With DFT (r2SCAN), we obtain for HgCd2S2Se (space group I-4m2) a c13 of 51.05 GPa, a c33 of 67.15 GPa, a c44 of 23.07 GPa, a ν (Hill average) of 0.374, a longitudinal wave speed c_L in a polycrystal of 3.638 km/s and a speed of sound (shear waves, polycrystal) of 1.630 km/s. With hybrid DFT (HSE06), we obtain for Ru3Ir (space group P6_3/mmc) a theoretical bandgap energy of 0.0 eV. With DFT (r2SCAN), we obtain for BAl2N3 (space group Cmc2_1) a bulk modulus of 255 GPa. With DFT-PBEsol, we obtain for K2ThCu2S4 (space group C2/m) (under biaxial strain of +0.5% in the (100) plane) a volume of 23 Å3/atom. With DFT-PBEsol, we obtain for CsKCa2Sb2 (space group P4mm) an orientationally averaged electronic relative permittivity ε_r,∞ of 6.388 and a static refractive index n(0) averaged over directions of 2.527. Calculations on CaAgZn2Al (space group Imm2) (constrained to the SrAgZn2Al lattice) with HISS yield an electronic density of states near the Fermi level (within about 0.2 eV) of 0.394 states/eV per atom. Calculations on Sb4AlP4As (space group I-4m2) with r²SCAN+rVV10 yield an electronic density of states near the Fermi level (within about 0.2 eV) of 0.331 states/eV per atom. Calculations on Rh2CuIn3 (space group Cmmm) with r²SCAN-L yield an electronic density of states near the Fermi level (within about 0.2 eV) of 0.448 states/eV per atom. Calculations on K3VSe4 (space group I-43m) with PET-OMat-S (machine-learned potential) yield a lowest optical-branch frequency at the BZ center (negative for an imaginary mode) of 51.87 cm⁻¹. Calculations on LiNbO3-type ZnGeO3 with r²SCAN+D3(BJ)-ATM yield a low-frequency dielectric constant of 18. Calculations on Pb4SnSSe4 (space group R3m) with hybrid DFT (HSE06) (remark: doubtful) yield an electron effective mass of 0.14 mₑ. With DFT (r2SCAN), we obtain for VFeF6 (space group R-3) a volume of 13 Å3/atom. With DFT-PBEsol, we obtain for Zn3TaVO8 (space group Cmc2_1) a formation enthalpy of -2.0 eV atom⁻¹. Calculations on RhGeO4 (space group Cmmm) (uniaxial strain ∥ [010]: -1%) with vdW-DF3-opt1 yield an electronic density of states near the Fermi level (within about 0.2 eV) of 0.473 states/eV per atom, an elastic strain energy of 1.604 meV per atom and a longitudinal stress in uniaxial tension (+) or compression (−) of -5.413 GPa. Calculations on Ba2MgH6 (space group P-3m1) with DFT (r2SCAN) yield a unit-cell parameter a of 5.694 Å, a unit-cell edge length c of 4.518 Å, a density ρ of 3.992 g/cm3 and a nearest-neighbor distance averaged over all atoms of 2.140 Å. In experiments on it, a = 5.726, c = 4.515 Å (powder, diffraction). Calculations on CsRb2Cl3 (space group P-3m1) with DFT-PBEsol yield a formation enthalpy of -2.0 eV atom⁻¹. Calculations on InAl3As4 (space group P3m1) with HISS yield a theoretical bandgap energy of 2.2 eV. Calculations on CdCN2 (space group R-3m) with DFT (r2SCAN) yield an ω_max(Γ) of the simulation cell of 2076 cm⁻¹. Calculations on MoAu2Ag (space group P4/mmm) with DFT (LDA) (remark: doubtful: it includes the strain energy of another functional's geometry) yield a formation enthalpy of 0.1 eV atom⁻¹. Calculations on double perovskite Ba2InTaO6 with hybrid DFT (HSE06) yield a lowest optical-branch frequency at the BZ center (negative for an imaginary mode) of 57.14 cm⁻¹. Calculations on BaPt3Ni2 (space group P6/mmm) with hybrid DFT (HSE06) (remark: without LO-TO splitting) yield a highest-frequency Γ mode without LO–TO splitting of 257 cm⁻¹. With DFT (r2SCAN), we obtain for Ba2CaH6 (space group P-3m1) (remark: without LO-TO splitting) a highest-frequency Γ mode without LO–TO splitting of 1193 cm⁻¹. With PET-MAD-S 1.6 (machine-learned potential), we obtain for ordered AlP0.25As0.75 (space group Pmm2) (uniaxial strain ∥ [001]: -4.5%) a directionally averaged lattice thermal conductivity κ_L at 300 K of 58.51 W/(m K) and an average κ_L at 300 K (isotopically pure) of 58.51 W/(m K). Calculations on CuPS3 (space group P42/mnm) (at 8 GPa) with PBEsol+U yield a volume of 17 Å3/atom. Calculations on ReIr3 (space group P63/mmc) with DFT (r2SCAN) yield a density ρ of 22.23 g/cm3, a nearest-neighbor distance averaged over all atoms of 2.695 Å, a unit-cell parameter a of 5.487 Å, a unit-cell edge length c of 4.371 Å and an average distance from the Re site to its 12 nearest neighbors of 2.719 Å. With CHGNet 0.3.0 (machine-learned potential), we obtain for CuInTe2 (space group I-42d) (remark: without LO-TO splitting) a highest-frequency Γ mode without LO–TO splitting of 144 cm⁻¹. Calculations on Pd6InSn (space group Fm-3m) with rev-vdW-DF2 yield an electronic density of states near the Fermi level (within about 0.2 eV) of 0.644 states/eV per atom. With DFT (r2SCAN), we obtain for NaAgAl2S4 (space group I-4) (under biaxial strain of +1% in the (001) plane) a lowest optical-branch frequency at the BZ center (negative for an imaginary mode) of 60.35 cm⁻¹. Calculations on Ta3PtB4 (space group Pmmm) with WC yield an electronic density of states near the Fermi level (within about 0.2 eV) of 0.397 states/eV per atom. With r²SCAN+SOC, we obtain for Tl3VSe4 (space group I-43m) a volume of 30 Å3/atom. Calculations on CrRh2Sn (space group I4/mmm) (uniaxial strain ∥ [110]: -1%) with rev-vdW-DF2+SOC yield an electronic density of states near the Fermi level (within about 0.4 eV) of 0.603 states/eV per atom, a largest atomic spin magnetic moment of 2.766 Bohr magnetons and a maximum absolute local orbital moment of 0.019 Bohr magnetons. Calculations on LuScGe2O7 (space group C2) with AM05 yield a theoretical bandgap energy of 4.1 eV.